Sr2SnTiO6 [Pmm2]
functional: DFT (LDA)
theoretical lowest direct band-gap energy E_dir: 2.690 eV

monoclinic Li2ZrO3, +3% (001) biaxial strain, out-of-plane dimension fixed
functional: HSE06@PBE
theoretical lowest direct band-gap energy E_dir: 5.802 eV
experiment: unstrained Li2ZrO3 (C2/c): smallest direct gap = 5.5 eV (powder, UV-vis diffuse reflectance)

rock-salt TlCl
functional: HSEsol
theoretical lowest direct band-gap energy E_dir: 2.823 eV
experiment: TlCl (Pm-3m): smallest direct gap = 3.42 eV

LaYO3 [P3m1]
functional: PBE0@PBE
theoretical lowest direct band-gap energy E_dir: 6.985 eV